DFT results

According to DFT-PBE, Ge1 Mn1 N2 (space group P3m1) (ε_biax = +2% in the (0001) plane) (remark: not the ground state) has a volume of 11.7 Å³/atom.

According to DFT-PBEsol, Se2 Sn1 Zn1 (space group R3̄m) has a lowest optical phonon at the zone centre (negative if imaginary) of 22.20 cm⁻¹.

According to LAK, C5 Si4 Sn1 (space group R3m) has a volume of 11.6 Å³/atom.

At the DFT-PBEsol level, chalcopyrite AgGaS₂ shows a shear modulus (Hill average) of 21.90 GPa, a Young's modulus (Hill average) of 59.70 GPa, an elastic constant C11 of 94.24 GPa, an elastic constant C12 of 65.18 GPa and an elastic constant C13 of 62.69 GPa. In experiments on it, the shear modulus is 19 GPa, the Young's modulus is 52 GPa, the C11 is 87.9 GPa (chalcopyrite, Brillouin scattering), the C12 is 58.4 GPa (chalcopyrite, Brillouin scattering) and the C13 is 59.2 GPa (chalcopyrite, Brillouin scattering).

According to WC, Co1 Fe1 Mn1 Ni1 (space group Pmmm) (in the FeCoPdNi lattice) has a density of states within about 0.2 eV of the Fermi level of 1.743 states/eV per atom, a spin polarisation near the Fermi level of 3.11 % and a largest spin moment on one atom of 2.499 μB.

At the DFT-PBE level, a sheet of CdCl2 (+3% uniaxial strain in its plane, at right angles to a shortest lattice vector, other dimensions held) (remark: without LO-TO splitting) shows a highest zone-center phonon frequency of 217 cm-1.

At the DFT-PBE level, Fe6BC (space group Pmc21) shows a formation energy of -0.08 eV/atom.

According to DFT-PBE, rhombohedral Sb (space group R-3m) (remark: without LO-TO splitting) has a highest zone-center phonon frequency of 146 cm-1. In experiments on Sb (R-3m), the highest zone-centre phonon is 150.1 cm⁻¹ (rhombohedral beta-antimony, Raman microscopy).

According to WC, Hf2TaNbC4 (space group Cmmm) (remark: doubtful: it includes the strain energy of another functional's geometry) has an energy relative to the P2/m order of 18.35 meV/atom.

At the DFT-PBE level, Cd2SeTe (space group P3m1) (+3% biaxial strain in the (0001) plane, other dimensions held) shows an energy relative to the unstrained cell of 15.96 meV/atom and a mean in-plane stress, positive in tension of 2.394 GPa.

According to DFT-PBEsol, Ge2 Hf1 Si2 Ti3 (space group Pm) (under uniaxial strain of -1% in the [100] direction) has a longest distance from Ti to its first shell of neighbours of 2.909 Å and a mean transverse strain of 0.254 %.

According to WC, TiNiSi2 (space group P4/mmm) has a density of states within about 0.2 eV of the Fermi level of 0.492 states/eV per atom and a mean Fermi velocity of 4.167 10⁵ m/s.